Computed values

Pb2ZrTiO6 in P4/mmm was studied in GGA-PBEsol (remark: without LO-TO splitting), where its highest phonon wavenumber at q = 0 (without LO–TO splitting) equals 794 1/cm.
Within LDA, δ-NbN (remark: without LO-TO splitting) is found to have a highest phonon wavenumber at q = 0 (without LO–TO splitting) of 404 1/cm.
Within PET-OMat-S (machine-learned potential), a sheet of NbWS4 (+3% biaxial strain in its plane) (remark: without LO-TO splitting) is found to have a highest phonon wavenumber at q = 0 (without LO–TO splitting) of 386 1/cm.
Within GGA-PBEsol, AlCu in P4/mmm ((001) plane strained biaxially by +2.25%) (remark: without LO-TO splitting) is found to have a highest phonon wavenumber at q = 0 (without LO–TO splitting) of 250 1/cm.
GeHfO4 in Cmmm (with the lattice vectors of GeTiO4) was studied in GGA-PBE (remark: without LO-TO splitting), where its highest phonon wavenumber at q = 0 (without LO–TO splitting) equals 888 1/cm.
A 2D slab of NbSe2 (isotropic in-plane strain of +2%) was studied in LDA (remark: without LO-TO splitting), where its highest phonon wavenumber at q = 0 (without LO–TO splitting) equals 281 1/cm.
Within PET-OMat-S (machine-learned potential), Mg3Cd3As4 in P-42m (remark: without LO-TO splitting) is found to have a highest phonon wavenumber at q = 0 (without LO–TO splitting) of 279 1/cm.
hcp Tc was studied in CHGNet 0.3.0 (machine-learned potential) (remark: without LO-TO splitting), where its highest phonon wavenumber at q = 0 (without LO–TO splitting) equals 59 1/cm.
rock-salt VH in Fm-3m was studied in GGA-PBE (remark: without LO-TO splitting), where its highest phonon wavenumber at q = 0 (without LO–TO splitting) equals 995 1/cm.
Within GGA-PBEsol, YAlO3 in R32 (+1.2% [1-100] uniaxial strain) (remark: without LO-TO splitting) is found to have a highest phonon wavenumber at q = 0 (without LO–TO splitting) of 691 1/cm.
CdHgSTe in R3m was studied in PBEsol+D3 (remark: without LO-TO splitting), where its highest phonon wavenumber at q = 0 (without LO–TO splitting) equals 288 1/cm.
Within GGA-PBEsol, Pb4SnTe5 in I4/mmm (remark: without LO-TO splitting) is found to have a highest phonon wavenumber at q = 0 (without LO–TO splitting) of 113 1/cm.
In the lab, unstrained CaSO4 (Cmcm) shows a highest zone-centre phonon of 1160 cm⁻¹ (Raman). anhydrite II (CaSO4) ((001) plane strained biaxially by -1.6%) was studied in GGA-PBEsol (remark: without LO-TO splitting), where its highest phonon wavenumber at q = 0 (without LO–TO splitting) equals 1117 1/cm.
Within rigid-ion Morse (force field), SnSi3O8 in P3m1 (remark: without LO-TO splitting) is found to have a highest phonon wavenumber at q = 0 (without LO–TO splitting) of 1134 1/cm.
Within PET-OMat-S (machine-learned potential), IrCuAl3 in P3m1 (remark: without LO-TO splitting) is found to have a highest phonon wavenumber at q = 0 (without LO–TO splitting) of 366 1/cm.
Within PET-MAD-S 1.6 (machine-learned potential), InGaN2 in R3m (remark: without LO-TO splitting) is found to have a highest phonon wavenumber at q = 0 (without LO–TO splitting) of 663 1/cm.